{"formula": "orthorhombic Ir1 Mg1 O4", "sg": "Pnc2", "xc": "HSE", "remark": "doubtful: the cells may be in different spin or electronic states, so their differences needn't come from the stated change", "near-Fermi-level density of states (DOS, window half-width ≈ 0.4 eV) [states/eV per atom]": 0.445}
{"formula": "Bi2 S1 Sb2 Se1 Te4", "case": "2D sheet", "xc": "PET-MAD-S 1.6+D3(BJ) (machine-learned potential)", "ΔE_mix vs. isostructural 2D BiSbSeTe2 and 2D BiSbSTe2 [meV atom⁻¹]": 1.633}
{"formula": "orthorhombic Al1 In1 S3", "sg": "Cmc2_1", "xc": "MACE-MPA-0+D3(BJ) (machine-learned potential)", "modulus of rigidity (Hill average) [GPa]": 19.00, "Young's modulus (Voigt–Reuss–Hill average) [GPa]": 50.69, "ν (Hill average)": 0.334}
{"formula": "orthorhombic As1 Ba4 Se2", "sg": "Cmcm", "xc": "GGA-PBEsol", "near-Fermi-level density of states (DOS, window half-width ≈ 0.4 eV) [states/eV per atom]": 0.571, "modulus of rigidity (Hill average) [GPa]": 14.34, "Young's modulus (Voigt–Reuss–Hill average) [GPa]": 37.37, "ν (Hill average)": 0.302, "polycrystalline longitudinal elastic wave velocity vl [km s⁻¹]": 3.192, "S-wave velocity of the polycrystalline material [km s⁻¹]": 1.699}
{"formula": "monoclinic Al2 Au5 Zn2", "sg": "C2/m", "case": "(001) surface, 10.4 Å film", "xc": "r²SCAN", "work function Φ [eV]": 4.5}
{"formula": "D022 TiAl3", "sg": "I4/mmm", "case": "Ru substituting for Al (site 2 of 2), 1 in 27", "xc": "r2SCAN+SOC", "remark": "doubtful: it includes the strain energy of another functional's geometry", "energy of substitution [eV]": 0.3}
{"formula": "monoclinic Cu4 Ga8 Y1", "sg": "C2/m", "case": "neutral Ga on the Cu site (GaCu), 26-atom cell", "xc": "HSE12s", "near-Fermi-level density of states (DOS, window half-width ≈ 0.4 eV) [states/eV per atom]": 0.243}
{"formula": "tetragonal Hf1 In1 Pd2", "sg": "P4/mmm", "xc": "HSE", "calculated energy gap [eV]": 0.0, "experimental value": "Hf1 In1 Pd2 (Heusler, Fm-3m): band gap = 0 eV (a metal, no gap)"}
{"formula": "tetragonal Ni2 Pt1 Ru1", "sg": "I-4m2", "case": "(100) surface, 3.6 Å film", "xc": "HSE", "calculated energy gap [eV]": 0.0}
{"formula": "BaI4", "sg": "P-1", "xc": "SevenNet-l3i5 (machine-learned potential)", "remark": "without LO-TO splitting", "highest-frequency Γ mode without LO–TO splitting [cm^-1]": 139}
{"formula": "rhombohedral F6 Pb1 Zn1", "sg": "R-3", "case": "(10-10) surface, 7.6 Å film", "xc": "HISS+SOC", "remark": "doubtful: it includes the strain energy of another functional's geometry", "surface formation energy [J m-2]": 0.6}
{"formula": "Br2 Pt1 Se2", "case": "neutral Br vacancy (VBr) in a sheet, 20-atom cell", "xc": "GGA-PBEsol", "remark": "doubtful", "calculated widest gap in the density of states around EF [eV]": 0.622}
{"formula": "epsilon-indium monoselenide", "case": "Cr substituting for Se (CrSe) (site 1 of 2), 1 in 16", "xc": "DD-RSH-CAM", "remark": "doubtful: the moment doesn't fit the electron count, so bands are partly filled on this k-mesh", "calculated widest gap in the density of states around EF [eV]": 0.352, "calculated ε(lowest unoccupied) − ε(highest occupied) [eV]": 0.000, "net μ_spin per cell [μ_B]": 4.5, "largest atomic spin magnetic moment [μ_B]": 4.213, "experimental value": "undoped InSe (P-6m2): band gap = 1.31 eV (4 K, near-band-edge photoluminescence peak)"}
{"formula": "triclinic Cr1 F5 S1 Zn1", "sg": "P1", "case": "neutral Cr on the Zn site (CrZn) (3-fold site), 32-atom cell, from the pure elements", "xc": "r²SCAN", "formation enthalpy [eV]": -1.1}
{"formula": "Hf1 Se6 Sn2", "case": "Sc substituting for Hf (ScHf) in a sheet, 1 in 4", "xc": "LDA", "work function Φ [eV]": 6.5}
{"formula": "Ti2NbAl3", "sg": "P-3m1", "case": "W substituting for Nb, 1 in 6", "xc": "LDA", "remark": "doubtful: it includes the strain energy of another functional's geometry", "energy of substitution [eV]": 0.2}
{"formula": "monoclinic Au3 Cu7", "sg": "C2/m", "xc": "r2SCAN+SOC", "near-Fermi-level density of states (DOS, window half-width ≈ 0.2 eV) [states/eV per atom]": 0.276}
{"formula": "orthorhombic Bi1 In1 Ti6", "sg": "Amm2", "case": "neutral Bi vacancy (VBi), 32-atom cell", "xc": "r²SCAN", "average nearest-neighbor outward relaxation at the defect site [angstrom]": -0.045, "maximum host-atom displacement [angstrom]": 0.080}
{"formula": "hexagonal Cu1 La1 Mg1", "sg": "P-62m", "case": "neutral Cu vacancy (VCu) (9-fold site), 27-atom cell", "xc": "vdW-DF-cx", "near-Fermi-level density of states (DOS, window half-width ≈ 0.4 eV) [states/eV per atom]": 0.934}
{"formula": "double perovskite Ba2NiMoO6", "sg": "Fm-3m", "xc": "AM05", "net spin moment [μB per atom]": 0.2}
{"formula": "orthorhombic O4 Ti1 W1", "sg": "P2_12_12", "case": "(100) surface, 4.6 Å film", "xc": "HISS", "calculated energy gap [eV]": 2.1}
{"formula": "tetragonal dirubidium tetrachlorochromate", "sg": "I4/mmm", "case": "(100) surface, 12.4 Å film", "xc": "r²SCAN", "average nearest-neighbor distance [angstrom]": 2.694, "film thickness measured between the outermost atomic centers [angstrom]": 10.29, "minimum nearest-neighbour distance [angstrom]": 2.388}
{"formula": "orthorhombic Ag1 Al1 Zr1", "sg": "Cmcm", "case": "(100) surface, 9.3 Å film", "xc": "r²SCAN", "near-Fermi-level density of states (DOS, window half-width ≈ 0.2 eV) [states/eV per atom]": 0.507}
{"formula": "tetragonal Pd5 Ti3", "sg": "P4/mmm", "case": "Cd substituting for Pd (CdPd) (next to 5 Pd and 5 Ti), 20% Cd", "xc": "mTASK", "near-Fermi-level density of states (DOS, window half-width ≈ 0.4 eV) [states/eV per atom]": 0.677}